First-principles data

* CuPt-ordered Ga2AsSb (R3m), neutral Sb-on-As antisite, 28-atom cell: GGA-PBEsol average outward relaxation of the first-neighbor shell around the defect 0.137 Å, largest displacement magnitude among host-lattice atoms 0.151 Å
* SnMgI4Br2, free-standing 2D crystal: HSE valence band maximum below the vacuum level 7.3 eV
* GaAu, (001) slab, ~9 Å thick, outermost Ga replaced by Zn: DFT-LDA calculated band gap 0.0 eV
* cubic zirconium (Fm-3m), neutral H in an interstitial position, 27-atom supercell, referenced to the pure elements: GGA-PBEsol defect formation energy -0.8 eV
* rhombohedral Sr2F3Cl (R3m): GGA-PBE me* 0.50 m_e
* monoclinic PtHfSe4 (C2/m), free-standing 2D crystal, 2L: DFT-LDA electron affinity (EA) 5.1 eV
* monoclinic VHfS4 (P2/c), free-standing 2D crystal, layer number N = 1: r²SCAN+rVV10 total magnetic moment per atom 0.2 μ_B/atom
* orthorhombic ordered MoGe0.5Si1.5 (Amm2), (010) surface plane, t_film = 9.1 Å: GGA-PBEsol work function φ 4.3 eV
* tetragonal ordered In0.8Al0.2As (I-4m2): GGA-PBEsol calculated energy of the lowest unoccupied state relative to the highest occupied state 0.000 eV
* monoclinic Zn2CdMgSeS3 (Cm): DFT-LDA calculated band gap 1.5 eV
* WS2 (P63/mmc), sheet, 2 layers: DFT-LDA valence band maximum below the vacuum level 5.5 eV [experiment: WS2 (R3m): ionisation energy 5.74 eV (film, 1 layer)]
* tetragonal Th2SbN2 (I4/mmm), neutral Sb-site vacancy, (001) biaxial strain ε = -2%, 25-atom cell, relative to the pure elements: GGA-PBEsol defect formation energy 1.3 eV